Calculations on IrAlH6 (P312) with r²SCAN yield a computed band gap of 3.45 eV.
Calculations on RhZn (Pm-3m) with r²SCAN yield a computed band gap of 0.00 eV.
Calculations on LiAlH4 (Pbcn) with HSE06 yield a computed band gap of 4.66 eV.
With r²SCAN, we obtain for V2NiCu (P4/nmm) a computed band gap of 0.00 eV.
With r²SCAN, we obtain for Pt2ThO4 (I41/a, #88) a computed band gap of 0.80 eV.
With GW (G₀W₀@HSE06), we obtain for NaAgF2 (R-3m, #166) a computed band gap of 5.24 eV.
With HSE06, we obtain for α-quartz silicon(IV) oxide (P3121, #152) a computed band gap of 7.78 eV. Experiment gives it a band gap of 9.0 eV (quartz, approximate).
With r2SCAN+rVV10, we obtain for ZnInTe (P-4m2, #115) a computed band gap of 0.00 eV.
With HSE06, we obtain for PbS2 (P-3m1) a computed band gap of 0.88 eV.
With an optimally tuned hybrid, we obtain for triberyllium dinitride (Be3N2) (Ia-3, #206) a computed band gap of 5.37 eV. Measurements on Be3N2 (Ia-3) find a band gap of 3.8 eV (film, ellipsometry).
With r2SCAN+rVV10, we obtain for YNiGaS4 (Pnma, #62) a computed band gap of 1.65 eV.
Calculations on Bi2ZnO4 (Cc, #9) with HSE06 yield a computed band gap of 2.10 eV.
Calculations on LaBi5O9 (Cm, #8) with G0W0 with spin-orbit coupling yield a computed band gap of 2.14 eV.
With r2SCAN+rVV10, we obtain for CuCdAlTe3 (P2221, #17) (nonmagnetic calculation) a computed band gap of 1.00 eV.
With HSE06, we obtain for Na4CaTeI4 (I4/mmm, #139) a computed band gap of 3.34 eV.
With r²SCAN, we obtain for CrTa11N12 (P-62m, #189) a computed band gap of 0.00 eV.